Simulation summary

Calculations on ordered Al0.75Ga0.25N [P-43m] with HSE06@PBE yield a theoretical bandgap of 4.68 eV. In the lab, Al0.75Ga0.25N (alloy, P63mc) shows a band gap of 5.2 eV (film, doped, 295 K, photoluminescence). Calculations on Au2O3 [Fdd2] with SevenNet-0+D3(BJ) (machine-learned potential) yield a formation energy from the elements of -0.06 eV atom⁻¹. Experimentally, Au2O3 (Fdd2) has a formation enthalpy of -13 kJ/mol (powder, differential scanning calorimetry of thermal decomposition). With PBE, we obtain for an AsGaInN(11-20) slab [P3m1] (5.6 Å slab) a VBM depth below vacuum of 5.07 eV. Calculations on cubic antiperovskite ClNa3O with HSE06@PBE yield a theoretical largest gap near E_F of 3.888 eV and a theoretical energy of the lowest unoccupied state relative to the highest occupied state of 3.888 eV. Calculations on CuO [P42/mmc] (ε_biaxial = +1%, strain plane (001)) with PBE yield a lattice constant a of 2.988 angstrom and a cell parameter along the c axis of 5.140 angstrom. With r²SCAN, we obtain for an ordered In0.2Ga0.4Al0.4Sb(11-20) slab [R3m] (4.5 Å slab) an electron affinity (EA) of 3.78 eV. With r²SCAN, we obtain for a Li2Si(11-20) slab [R-3m] (6.5 Å slab) a mean density of states in a window of roughly ±0.2 eV centred on E_F of 0.240 states/eV per atom. Calculations on an Al5CuNiPt2(11-20) slab [P3m1] (8.1 Å slab) with r²SCAN yield a work function of 4.57 eV. Calculations on SSeW [Cm] with PET-OMat-S+D3(BJ) (machine-learned potential) yield a volume of 18.8 Å3/atom. Calculations on Cu3ZnZr2 [P-3m1] with LDA (remark: doubtful: it includes the strain energy of another functional's geometry) yield an E_mix (ref. CuZr and CuZn, both Pm-3m) of -57.34 meV atom⁻¹. Calculations on a GeSc2Te4(100) slab [I-4m2] (8.7 Å slab) with PBEsol yield a VBM depth below vacuum of 4.68 eV. Calculations on neutral V_Sn (site 1 of 2) in ordered Mg0.5Cd0.5SnO3 [R3] (cell size N_atoms = 40) with PBE yield a mean outward NN displacement Δr around the defect of 0.279 angstrom and a maximum host-atom displacement Δr_max of 0.460 angstrom. Calculations on a zinc-blende BP(110) slab (16.0 Å slab) with PBEsol+D3 yield a VBM depth below vacuum of 5.48 eV. With PBEsol, we obtain for a P2SiZn(11-20) slab [R3m] (3.8 Å slab) a theoretical E_g (direct) of 1.545 eV. As measured, bulk P2SiZn (I-42d) has a smallest direct gap of 3.03 eV (80 K, thermoreflection). Calculations on the (100) surface of SnSi2 [I4/mmm] (5.0 Å film) with PET-OMat-S (machine-learned potential) yield a surface energy of 0.33 J/m². With PBE, we obtain for a (110) slab of InSb (thickness ≈ 9 Å, P substituted for the outermost Sb) an electron affinity (EA) of 4.40 eV. Calculations on an O3Y2(0001) slab [R-3c] (7.6 Å slab) with r2SCAN+rVV10 yield a surface energy of 1.73 J/m². As measured, O3Y2 (cubic, Ia-3) has a mean surface energy of 1.66 J/m² (surface enthalpy). Calculations on neutral Zr_Hf (site 2 of 2) in ordered Hf0.75Zr0.25O2 [Amm2] (cell size N_atoms = 24) with HSE06@PBE yield a theoretical largest gap near E_F of 6.329 eV and a theoretical energy of the lowest unoccupied state relative to the highest occupied state of 6.329 eV. Calculations on RuFe3C4 [R3] with PBE yield a theoretical bandgap of 0.24 eV. Calculations on a neutral S vacancy in wurtzite ZnS [P63mc] (36-atom cell, Zn-rich) with MACE-MPA-0 (machine-learned potential) yield an E_f of 2.33 eV. Calculations on the (010) surface of Hf2ZrTiO8 [Cmm2] (6.8 Å film) with PBE yield a surface energy of 0.59 J/m². With PBE+D3, we obtain for a two-dimensional (2D) nanosheet of BiSb3Te6 [Cm] (1 ML) a theoretical E_g (direct) of 0.961 eV. In the lab, bulk BiSb3Te6 (alloy, R-3m) shows a band gap of 0.17 eV (FTIR absorption edge). Calculations on Sn_Sb in a sheet of ordered BiSbSe0.5Te2.5 (site fraction 1/4) with r2SCAN+rVV10 (remark: doubtful) yield a work function of 5.07 eV. With PBEsol, we obtain for Ag_Pt (site 2 of 4) in PtSi2Ti [Pm] (site fraction 1/8) a mean density of states in a window of roughly ±0.4 eV centred on E_F of 0.588 states/eV per atom.